{"compound": "Li2ZrMoO4", "space_group": "P-6m2", "method": "SevenNet-l3i5 (machine-learned potential)", "remark": "without LO-TO splitting", "highest zone-center phonon [cm-1]": 652}
{"compound": "Hg1 Pd2 Ti1", "space_group": "Fm-3m", "method": "PBE", "remark": "doubtful: it includes the strain energy of another functional's geometry", "formation energy [eV/atom]": -0.35}
{"compound": "Nb1 O4 Y1", "space_group": "P-4m2", "method": "PBEsol", "remark": "doubtful", "electron effective mass [m_e]": 0.60}
{"compound": "Al2 Nb1 O8 Ta1", "space_group": "Cm", "system": "+1.5% biaxial strain in the (001) plane", "method": "WC", "remark": "doubtful", "hole mass (harmonic mean over directions) [m_e]": 3.089}
{"compound": "GaBiO4", "space_group": "P3121", "method": "HSE06@PBE", "computed smallest direct gap [eV]": 2.434}
{"compound": "Ni6 Ta1 W1", "space_group": "P-6m2", "method": "r2SCAN", "computed band gap [eV]": 0.00}
{"compound": "Mg3ZnO4", "space_group": "P3m1", "method": "PBE+D4", "hole mass (harmonic mean over directions) [m_e]": 1.024}
{"compound": "Ga2 Mn1 O6 Si1", "space_group": "P-6m2", "system": "at 6 GPa", "method": "PET-OMat-S (machine-learned potential)", "volume [Å³/atom]": 10.5}
{"compound": "Ca1 Cu1 O2", "space_group": "P4/mmm", "method": "r2SCAN", "elastic constant C13 [GPa]": 34.22, "elastic constant C33 [GPa]": 199.3, "elastic constant C44 [GPa]": 40.48, "Poisson's ratio (Hill average)": 0.271, "longitudinal speed of sound in a polycrystal [km/s]": 6.978, "transverse speed of sound in a polycrystal [km/s]": 3.913}
{"compound": "Ni2Zn3Si", "space_group": "Fd-3m", "system": "at 6 GPa", "method": "PBE", "remark": "doubtful", "density of states within about 0.4 eV of the Fermi level [states/eV per atom]": 0.303}
{"compound": "delafossite YCuO2", "space_group": "R-3m", "system": "+0.5% uniaxial strain along [0001]", "method": "SevenNet-0 (machine-learned potential)", "lowest optical phonon at the zone centre (negative if imaginary) [cm⁻¹]": 118.5}
{"compound": "Ga1 In1 Se1 Te1", "space_group": "R3m", "method": "r2SCAN+D3(BJ)", "computed smallest direct gap [eV]": 0.891}
{"compound": "Ge1 Hf2 O8 Sn1", "space_group": "Cmmm", "system": "-1.5% biaxial strain in the (010) plane", "method": "PET-MAD-S 1.6 (machine-learned potential)", "volume [Å³/atom]": 11.3}
{"compound": "rock-salt LaSb", "space_group": "Fm-3m", "method": "PET-OMat-S (machine-learned potential)", "volume [Å³/atom]": 35.1, "measured": "volume = 34.35 Å³/atom (diffraction)"}
{"compound": "Y2ScInN4", "space_group": "Pmmm", "system": "+6.75% shear strain between [100] and [010]", "method": "TPSS", "electron effective mass [m_e]": 0.19}
{"compound": "Cd3 Mg1 O6 Zn2", "space_group": "P31m", "system": "+1% uniaxial strain along [11-20]", "method": "MACE-MPA-0 (machine-learned potential)", "energy relative to the unstrained cell [meV/atom]": 0.382, "uniaxial stress, positive in tension [GPa]": 0.841}
{"compound": "β-quartz SiO2", "method": "PBE", "computed band gap [eV]": 5.57, "measured": "SiO2 (phase not stated): band gap = 9.0 eV (indirect)"}
{"compound": "rock-salt HfC", "method": "optB88-vdW", "bulk modulus [GPa]": 244, "measured": "bulk modulus = 242 GPa (room-temperature experiment of Brown et al. 1966)"}
{"compound": "high-temperature clinoenstatite (MgSiO3)", "system": "-0.5% biaxial strain in the (010) plane", "method": "PBE", "lattice constant a [Å]": 9.465, "lattice constant b [Å]": 8.974, "lattice constant c [Å]": 5.031, "density [g/cm³]": 3.203, "mean distance to the nearest neighbour [Å]": 1.711, "shortest distance from O to its first shell of neighbours [Å]": 1.603, "measured": "unstrained MgSiO3 (enstatite, orthorhombic, Pbca): density = 3.2 g/cm³"}
{"compound": "Hf1 Mo3 N6 W2", "space_group": "P-3m1", "method": "r2SCAN", "computed band gap [eV]": 0.00}
{"compound": "O4 Ti1 Zr1", "space_group": "Cm", "method": "PBEsol", "remark": "doubtful", "electron effective mass [m_e]": 4.31}
{"compound": "diamond cubic Si", "space_group": "Fd-3m", "method": "PBE", "bulk modulus [GPa]": 89, "measured": "bulk modulus = 99 GPa (experimental reference value)"}
{"compound": "Ga1 N3 Sc1 Y1", "space_group": "Imm2", "method": "PW91", "electron effective mass [m_e]": 0.36}
{"compound": "beta-In2Se3", "space_group": "R-3m", "method": "vdW-DF-C09", "formation energy [eV/atom]": -0.53, "measured": "In2Se3 (SOL-A): formation enthalpy = -78 kcal/mol, or -0.676 eV/atom (298 K)"}
{"compound": "Y2ScAlN4", "space_group": "R3m", "method": "SCAN", "hole mass (harmonic mean over directions) [m_e]": 0.428}
{"compound": "C1 Hf2 N2 V1", "space_group": "Immm", "system": "-2.4% biaxial strain in the (001) plane", "method": "PBE", "remark": "doubtful", "volume [Å³/atom]": 10.8}
{"compound": "Ge1 Si3", "space_group": "Imm2", "method": "PBE", "volume [Å³/atom]": 21.2}
{"compound": "C1 N1 Nb2", "space_group": "P3m1", "system": "-3% uniaxial strain along [1-100]", "method": "PBE", "mean transverse strain [%]": 1.167}
{"compound": "Mg6 Se1 Te5", "space_group": "Cmmm", "system": "+2.4% biaxial strain in the (001) plane", "method": "PBEsol", "lowest optical phonon at the zone centre (negative if imaginary) [cm⁻¹]": -78.80}
{"compound": "Ag3PS3", "space_group": "R3c", "method": "MS2", "computed smallest direct gap [eV]": 1.970}
{"compound": "AuAg3Sn4", "space_group": "P2/m", "method": "PBEsol", "mean distance from the Au site to its 8 nearest neighbours [Å]": 2.822}
{"compound": "Sc4CuAgAl2", "space_group": "P4/mmm", "method": "MACE-MPA-0 (machine-learned potential)", "formation energy [eV/atom]": -0.35}